DFT results

Crystal & Symmetry & Case & Method & Remark & Result & lab value \\
\hline
VMo$_2$ & Cmcm, #63 & - & DFT (LDA) & doubtful: it includes the strain energy of another functional's geometry & E$_{form}$ -0.10 eV per atom & - \\
Sc4InSeS2 & P2/m & - & PET-OMAD-S (machine-learned potential) & - & mean atomic volume 19.3 A^3/atom & - \\
Hf2ZrS2Se4 & P3m1 & Mo substituting for Zr, 1 in 4 & MACE-MPA-0 (machine-learned potential) & doubtful: it includes the strain energy of another functional's geometry & substitution energy E$_{sub}$ 3.32 eV & - \\
LiNbO3-type ZnTiO3 & R3c & As substituting for O, 1 in 24 & DFT-r2SCAN & - & net spin magnetic moment per cell 1 μ_B; largest atomic spin magnetic moment 0.337 μ_B & - \\
MgCr2O4 & Cmcm & - & MS-B86bl & not the ground state & largest atomic spin magnetic moment 2.853 μ_B & MgCr2O4 (I41/amd): ordered moment 1.63 μB (for Cr, neutron powder diffraction) \\
AuZn$_4$Ga & P4/mmm, #123 & germanium incorporated on the gallium sublattice (Ge$_{\mathrm{Ga}}$), 1 in 4 & HISS & - & DOS near E$_F$ (about ±0.4 eV) 0.185 states/eV per atom & - \\
Y$_2$MnNiO$_6$ & C2/m, #12 & neutral hydrogen interstitial (H$_{\mathrm{i}}$), 40-atom cell, from the pure elements & DFT-HSE06 & doubtful: it includes the strain energy of another functional's geometry & formation energy E$_f$ 3.36 eV & - \\
Ga5AlP4As2 & Pm & N substituting for P (site 1 of 4), 1 in 8 & DFT-HSE06 & - & theoretical largest spacing between adjacent energy levels near the Fermi level 0.754 eV; theoretical gap between the highest occupied and lowest unoccupied levels 0.754 eV & - \\
ZnGeWO$_6$ & P$\bar{3}$1c, #163 & - & DFT-PBEsol & - & G$_{VRH}$ 101.3 GPa; Young's modulus E in the Hill approximation 263.1 GPa; elastic constant C$_{11}$ 345.9 GPa; elastic constant C$_{12}$ 173.2 GPa; elastic constant C$_{13}$ 147.6 GPa; elastic constant C$_{33}$ 328.9 GPa & - \\
WMoAl$_2$(110) & P4mm, #99 & 11.4 Å film & mBEEF & doubtful: it includes the strain energy of another functional's geometry & surface energy σ 1.97 J/m2 & - \\
In$_3$Ga$_3$P$_2$As$_4$ & P3m1, #156 & mercury incorporated on the indium sublattice (Hg$_{\mathrm{In}}$) (next to 4 P), 1 in 9 & PET-OMat-S (machine-learned potential) & - & substitution energy E$_{sub}$ 1.19 eV & - \\
Zr$_2$Pd$_3$NiAl$_2$(11$\bar{2}$0) & P3m1, #156 & 4.2 Å film & r2SCAN+rVV10 & - & theoretical electronic band gap 0.00 eV & - \\